First-principles data

CaSnAs2 [I4/mcm] by r2SCAN+rVV10 -> cell volume per atom 23.9 Å3/atom
(100) NaCaPd2P2 surface [No. 26] by DFT (r2SCAN) -> surface energy γ 0.95 J/m^2
PbGaNbO6 [No. 149] by hybrid DFT (HSE06) -> calculated band gap 2.81 eV
LiZnVO4 (lithium zinc vanadate) [No. 33] by a hybrid's calculation of manganese's light (HSE06 ΔSCF on r2SCAN+U's structure, scaled to measurement) -> Mn²⁺ emission energy 2.17 eV